Pb3Mg3(TeO6)(PO4)2 (P321) by DFT-r2SCAN → electric field gradient (EFG) V_zz at phosphorus nuclei -1.40 ×10²¹ V/m², η_Q(P) 0.00, electric field gradient (EFG) V_zz at tellurium nuclei -0.28 ×10²¹ V/m², η_Q(Te) 0.00
cubic SiP₂O₇ (Pa3̄, #205) by r2SCAN + SOC → r2SCAN band gap with spin-orbit coupling 6.68 eV
BaNi₅Sb₃ (Cmcm, #63) by DFT-r2SCAN → unscreened free-carrier plasma energy ħω_p 2.78 eV, unscreened plasma energy (minimum over polarisation directions) 2.10 eV, position of the lowest plasmon resonance 13.37 eV, plasmonic FOM (−Re ε/Im ε) at 633 nm 0.37, solar absorptance at zero transmittance 44 %, daylight transmittance of a 10 nm film 39 %
Pd₅B (Cm, #8) by DFT-r2SCAN → average Bader charge of Pd -0.07 e, average Bader charge of B 0.37 e
AgSbSe₂F₆ (C2/c, #15) by DFT-r2SCAN → formation energy relative to the convex hull 0.0 meV/atom, cohesive energy 3.37 eV/atom, calculated density 4.57 g/cc, spin-orbit-corrected formation energy per atom -1.791 eV/atom
TbH2 (Fm-3m) by DFT-r2SCAN → atomic volume 11.9 Å3/atom; vs measured: volume = 12.03 Å³/atom (diffraction)
Mg₄RuIrSi₂ (P6̄m2, #187) by DFT-r2SCAN → stiffness coefficient c11 236 GPa, stiffness coefficient c12 109 GPa, stiffness coefficient c13 58.9 GPa, stiffness coefficient c33 114 GPa, stiffness coefficient c44 70.9 GPa
Ca2Rh2In3 (C2/m) by DFT-r2SCAN (remark: metallic, and in good metals electrons carry most of the heat) → ratio of bulk modulus to shear modulus 2.37, longitudinal sound velocity 4.10 km/s, transverse sound velocity 2.13 km/s, Debye-averaged speed of sound 2.38 km/s, characteristic Debye temperature Θ 252 K, κ_min 0.59 W/(m K)
TbNiIn₂ (Cmcm, #63) by DFT-r2SCAN → reflectivity at 450 nm 46 %, reflectivity at 550 nm 52 %, reflectivity at 633 nm 53 %, reflectivity at 650 nm 54 %
ZrPd₅Zn (P4/mmm, #123) by DFT-r2SCAN → magnitude of e²qQ/h at the Zn site 4.22 MHz, highest Zn NQR frequency 1.27 MHz
V₂Pd₅Au (Pbam, #55) by DFT-r2SCAN → distance between the nearest vanadium and palladium atoms 2.70 Å, distance between the nearest palladium and gold atoms 2.76 Å
YO (Pmmn, #59) by r2SCAN shifted to the HSE06 gap → calculated excess of the optical onset over the energy gap 0.43 eV, direct absorption edge (α = 10 μm⁻¹) 1.15 eV, direct absorption coefficient at 589 nm 38 per μm, η_max of an ideal 0.5 μm thick solar cell (direct transitions only) 10.8 %
Pd3TiSe4 (P-43m) by r2SCAN+rVV10 → atomic volume 23.8 Å3/atom
Sc₄RhZn₂Ga (R3̄m, #166) by DFT-r2SCAN → average Bader charge of Sc 1.48 e, average Bader charge of Rh -2.17 e, average Bader charge of Zn -1.09 e, average Bader charge of Ga -1.58 e
C₃₀H₂₂N₂S₆ (P1̄, #2) by DFT-HSE06 → calculated E_gap 0.58 eV
Sr₂Au₅Zn₅ (Pmmm, #47) by DFT-r2SCAN → volume-normalized absorption cross section of a small nanosphere in water (400–700 nm) 28 μm²/μm³, volume-normalized absorption cross section of a small nanosphere in water (700–1350 nm) 3.2 μm²/μm³